When sodium tetrafluorobromate(III) (NaBrF4) (space group I4/mcm) is calculated with r²SCAN+rVV10, the E_form is -1.72 eV/atom.
We ran r2SCAN on calcium monohydride (CaH) (space group Fm-3m) and found that its magnetic moment per atom is 0.00 μB/atom.
When Li2PdH2 (space group I4/mmm) is calculated with r2SCAN, the E_form is -0.47 eV/atom.
We ran r2SCAN on Ta4NiH5 (space group Imm2) and found that its E_form is -0.09 eV/atom.
When yttrium monocarbide (YC) (space group Fm-3m) is calculated with r2SCAN, the volume is 16.5 Å³ per atom.
We ran r2SCAN on PdPt2B (space group Cmcm) (spin polarisation off) and found that its E_form is -0.22 eV/atom.
We ran HSE06 on gallium(II) selenide (GaSe) (space group P2/m) and found that its theoretical smallest direct gap is 2.04 eV. Experiment gives GaSe (phase not stated) a smallest direct gap of 2.13 eV (single crystal, 10 K, direct, at zone centre, n=1 exciton energy plus binding energy, excitonic reflection spectrum).
We ran r²SCAN+rVV10, for the best-conducting or the mean polarisation on TlTe2 (space group P-3m1) and found that its lowest plasmon energy ħω_p (highest-conductivity or averaged polarization) is 14.64 eV.
We ran r²SCAN+rVV10 on calcium chloride (CaCl2) (space group Pbcn) and found that its volume is 27.2 Å³ per atom. Experiment gives CaCl2 (Pnnm) a volume of 28.09 Å³/atom (diffraction).
When PbFCl-type strontium fluoroiodide is calculated with r²SCAN+rVV10, the volume is 26.4 Å³ per atom.
When YNbB4 (space group Immm) is calculated with r2SCAN, the ρ is 5.97 g cm⁻³, the formation energy with respect to competing phases is 67 meV/atom, the atomisation energy per atom is 6.61 eV/atom and the DOS at the Fermi level is 0.14 per eV per atom.
When TlNi2Te2 (space group I4/mmm) is calculated with r²SCAN+rVV10, the maximum directional plasma frequency ωp,max is 4.02 eV and the range of the plasma energy ħω_p over all directions (highest minus lowest) is 0.98 eV.